Computed values

BaHfSi3O9 (P-6c2), +0.8% biaxial strain in the (0001) plane; DFT-PBEsol; cell volume per atom 14 Å³/atom [measured: unstrained BaHfSi3O9 (P-6c2): volume 14.20 Å³/atom (diffraction)]
Ba₃Pb₂SnO₉ (Cmmm), under 10 GPa pressure; DFT-PBE; cell volume per atom 15 Å³/atom
tetragonal SrC₂, -1.5% uniaxial strain parallel to [110]; DFT-PBEsol; cell volume per atom 18 Å³/atom [measured: unstrained SrC2 (I4/mmm): volume 19.09 Å³/atom (diffraction)]
Ta2ZrN3 (P-6m2); PET-OMat-S (machine-learned potential); cell volume per atom 11 Å³/atom
InB₂P₃ (P3m1); DFT-PBE; cell volume per atom 16 Å³/atom
Na6SbBi (P-6m2); DFT (LDA); cell volume per atom 28 Å³/atom
Bi₂TiAlO₆ (P4/mmm); DFT-PBE; cell volume per atom 12 Å³/atom
high quartz (SiO₂); DFT-PBE; cell volume per atom 14 Å³/atom [measured: volume 13.23 Å³/atom (diffraction)]